DFT results

compound  space group  case  experiment  functional  remark  result
Co4SiGe3  R3  Ga substituting for Si, 1 in 4  -  rev-vdW-DF2  -  substitution energy 0.24 eV
gallium aluminum phosphide (Ga5AlP6)  P3m1  Ga_P^{0} center (site 2 of 6), 36 atoms per supercell  -  PBEsol+D3(BJ)  -  net spin moment of the cell 0.001 μB; largest spin moment on one atom 0.000 μB
zinc indium aluminum sulfide (ZnInAlS4)  R3m  -  -  DFT (PBE)  -  bulk modulus 75 GPa
ZrPtSi2  Pmc21  neutral Pt vacancy, 32-atom cell  -  rVV10  -  density of states within about 0.4 eV of the Fermi level 0.467 states/eV per atom
As2S3 (arsenic(III) sulfide)  -  two-dimensional (2D) nanosheet  -  hybrid DFT (HSE06)  -  ionization energy 6.30 eV
scandium copper indium oxide (ScCu3In2O6)  C2/m  (0 1 0) face, thickness t = 14.8 Å  -  PBE+U  -  ionization energy 4.38 eV
AlAgSeTe(0 1 0) surface  Cc  thickness t = 13.2 Å  -  DFT (PBE)  -  electron affinity 3.96 eV
ScLaBiFeO6  R3  -  -  DFT (PBEsol)  not the ground state  elastic constant C44 53.51 GPa; highest zone-centre vibration of the computed cell 656.5 cm⁻¹; largest spin moment on one atom 3.670 μB; Poisson's ratio (Hill average) 0.293; longitudinal speed of sound in a polycrystal 5.273 km/s; transverse speed of sound in a polycrystal 2.851 km/s
MnS (manganese(II) sulfide)  R-3m  H_i^{0} center, 28-atom cell, Mn-rich growth conditions  -  PW91  doubtful: it includes the strain energy of another functional's geometry  formation energy 1.67 eV
calcium zinc fluoride (CaZnF4)  Cmmm  Al_Ca center, 1/4 substitution  -  DFT (LDA)  doubtful: it includes the strain energy of another functional's geometry  substitution energy 3.41 eV
Ti2TaCo9  P4/mmm  -  -  EAM (force field)  -  shear modulus (Hill average) 64.09 GPa; Young's modulus (Hill average) 171.3 GPa; elastic constant C11 220.7 GPa; elastic constant C12 156.6 GPa; elastic constant C13 149.1 GPa; elastic constant C33 218.0 GPa
Bi2InSbTe6  -  Pb substituting for Bi (site 2 of 2) in a sheet, 1 in 4  -  DFT (PBEsol)  doubtful  substitution energy 0.31 eV
Mn-Ni-Ag compound Mn2NiAg  P4/mmm  (1 1 0) face, thickness t = 8.1 Å  -  DFT (PBE)  doubtful  density of states within about 0.2 eV of the Fermi level 0.463 states/eV per atom; spin polarisation near the Fermi level -35.34 %
mercury titanium nitride (HgTiN2)  P3m1  (11-20) face, thickness t = 5.1 Å  -  hybrid DFT (HSE06)  -  ionization energy 5.22 eV
SiGe  Cm  V_Ge^{0} center (site 1 of 5), 30-atom cell, Ge-rich growth conditions  -  DFT (LDA)  doubtful: it includes the strain energy of another functional's geometry  formation energy 3.17 eV
CdS (cadmium sulphide)  P63mc  (10-10) face, thickness t = 7.3 Å  -  PET-MAD-S 1.6 (machine-learned potential)  -  surface energy 0.47 J/m2
WMoN2  P3m1  (11-20) surface, 5.8 Å film  -  DFT (PBE)  doubtful: it includes the strain energy of another functional's geometry  surface energy 1.36 J/m2
TiMg2GeO6  R3  -  -  DFT (PBEsol)  -  static dielectric constant 15.2
NbH (niobium monohydride)  I4/mmm  (0 0 1) face, thickness t = 11.8 Å  -  DFT (PBEsol)  -  work function 3.79 eV
Ge7Si5  R3  neutral Si vacancy (site 3 of 5), 24-atom cell, Ge-rich  -  DFT (r2SCAN)  -  formation energy 3.19 eV
chromium nickel antimonide (Cr3NiSb4)  P-3m1  -  -  DFT (PBEsol)  -  density of states within about 0.2 eV of the Fermi level 0.735 states/eV per atom; spin polarisation near the Fermi level -8.60 %; largest spin moment on one atom 2.724 μB
SnTiSe2Te2  Pm  -  -  rev-vdW-DF2  -  formation energy -0.54 eV/atom
Cd2Zn2Se2STe  Pmm2  -  -  DFT (PBE)  -  energy of mixing from Cd4Se2STe and Zn4Se2STe in the Pmm2 structure 16.93 meV/atom
C54 titanium disilicide(0 0 1) surface  Fddd  thickness t = 8.6 Å  bulk TiSi2 (Fddd): band gap = 0 eV (a metal, no gap)  RPBE  -  theoretical band gap 0.00 eV
NiCoIr10Mg4B4  P4/m  -  -  DFT (PBEsol)  -  formation energy -0.36 eV/atom
Hg5S4Te  I-4m2  Bi_Te center, 1/5 substitution  -  SevenNet-l3i5 (machine-learned potential)  -  substitution energy 0.73 eV
PdPtGeSi  P21/m  -  -  DFT (PBE)  -  density of states within about 0.2 eV of the Fermi level 0.262 states/eV per atom
PdSe2 (palladium diselenide)  Pa-3  (0 0 1) face, thickness t = 12.5 Å  PdSe2 (puckered pentagonal layered, Pbca): work function = 4.88 eV (film, 20 layers, Kelvin probe force microscopy)  optB86b-vdW  -  work function 5.07 eV
zinc-blende CuCl  F-43m  (110) surface, 7.5 Å film  -  DFT (LDA)  doubtful: it includes the strain energy of another functional's geometry  surface energy 0.19 J/m2
ZnSiN2 (zinc silicon nitride)  P3m1  (11-20) face, thickness t = 6.1 Å  -  HSEsol  -  electron affinity 3.62 eV
Sn2SSe(1 0 0) surface  Pmn21  thickness t = 8.2 Å  -  hybrid DFT (HSE06)  -  theoretical band gap 1.49 eV
W-Mo compound W3Mo2  C2/m  (1 1 0) face, thickness t = 12.6 Å  -  PET-OMAD-S (machine-learned potential)  -  surface energy 3.45 J/m2